DFT results

With r²SCAN, we obtain for hexagonal TiPtIn [P6̄2m, no. 189] a cell volume per atom of 18 Å^3/atom.

Calculations on tetragonal Fe₂AuAl [P4mm, no. 99] with r²SCAN yield a cell volume per atom of 14 Å^3/atom.

Calculations on orthorhombic Na₂PuCdSb₂ [Pmc2₁, no. 26] with r²SCAN+rVV10 yield a cell volume per atom of 27 Å^3/atom.

With r²SCAN, we obtain for orthorhombic Mg₈Pt₂Zn [Immm, no. 71] a cell volume per atom of 19 Å^3/atom.

In the lab, MoCoB (Pnma) shows a volume of 10.26 Å³/atom (diffraction). With r²SCAN, we obtain for orthorhombic MoCoB [Pnma, no. 62] a cell volume per atom of 10 Å^3/atom.

With r²SCAN, we obtain for monoclinic Bi₃ScO₆ [P2₁/c, no. 14] a cell volume per atom of 15 Å^3/atom.

With r²SCAN, we obtain for rhombohedral CuCdF₆ [R3̄, no. 148] a cell volume per atom of 13 Å^3/atom.

With r²SCAN+rVV10, we obtain for monoclinic BaBeCl₄ [P2₁/m, no. 11] a cell volume per atom of 27 Å^3/atom.

Calculations on monoclinic ZrTi₂NiPd₃As₄ [Pm, no. 6] with r²SCAN yield a cell volume per atom of 17 Å^3/atom.

Calculations on tetragonal ScTaGe [P4/nmm, no. 129] with r²SCAN yield a cell volume per atom of 19 Å^3/atom.

Calculations on CsCuCmS3 [Cmcm] with r²SCAN+rVV10 yield a cell volume per atom of 26 Å^3/atom.

Calculations on tetragonal Y₂CuGa [P4/mmm, no. 123] with r²SCAN yield a cell volume per atom of 22 Å^3/atom.

Calculations on orthorhombic HfTi₃Ga₄ [Pmma, no. 51] with r²SCAN yield a cell volume per atom of 16 Å^3/atom.

In experiments on C3H6N8O3 (P21/c), the volume is 9.21 Å³/atom (150 K, diffraction). With r²SCAN+rVV10, we obtain for C3H6N8O3 [P21/c] a cell volume per atom of 9 Å^3/atom.

Calculations on TiCuGa [Imma] with r²SCAN yield a cell volume per atom of 14 Å^3/atom.

With r²SCAN, we obtain for monoclinic Sr₃AgIn₃ [C2/m, no. 12] a cell volume per atom of 32 Å^3/atom.